First-principles data

Formula & Space group & Case & Functional & Theoretical bandgap [eV] & expt. \\
\hline
rutile (TiO₂) & - & under uniaxial strain of -1.2% in the [001] direction & GW (G0W0 from PBE) & 3.10 & unstrained TiO2 (rutile, P42/mnm): band gap = 3.05 eV \\
LaYAl2O6 & P4/mmm & - & DFT-r2SCAN & 3.65 & - \\
HCdOCl & P6₃mc & - & PBE0@PBE & 4.61 & - \\
WO₃ & P4/nmm & (001) in-plane biaxial strain of -0.8% & HSE06@PBE & 2.24 & WO3 (P21/c): band gap = 2.6 eV (n-type) \\
YAlO₃ & R32 & - & DFT-r2SCAN & 4.91 & - \\
21R-SiC & R3m & +1.5% uniaxial strain along [1-100], other dimensions held & GFN1-xTB (tight binding) & 2.13 & unstrained SiC (21R, R3m): band gap = 2.86 eV (4.2 K, indirect, exciton gap (exciton binding energy not added)) \\
ordered K₀.₂₅Li₁.₇₅O & P4̄3m & - & DFT-PBEsol & 3.76 & - \\
CaCoNiAs₂ & I4̄m2 & (110) in-plane biaxial strain of +1% & DFT (LDA) & 0.00 & - \\
TiWRh₂ & P4/mmm & - & MS2 & 0.00 & - \\
ordered Sn₀.₂₅Ge₀.₂₅Si₀.₅O₂ & P1 & uniaxially strained by +1.5% along [001], zero transverse strain & DFT-PBEsol & 3.39 & - \\
Tl6NbAsSe8 & P-43m & - & GLLB-SC & 1.73 & - \\
Ta₃WMo₄N₄ & P4mm & (001) in-plane biaxial strain of +0.75% & DFT-PBEsol & 0.00 & - \\
RuCuAl₂ & Cmme & under uniaxial strain of +2.4% in the [100] direction & vdW-DF-C09 & 0.00 & - \\
Cd2MgS3 & P3m1 & +1.2% biaxial strain in the (0001) plane & HSE06@PBE & 2.53 & - \\
δ-WN & P6̄m2 & strained +5.4% in shear between [112̄0] and [0001] & DFT-PBE & 0.00 & - \\
ZrMoSi₄ & Cmme & - & LDA (VWN) & 0.00 & - \\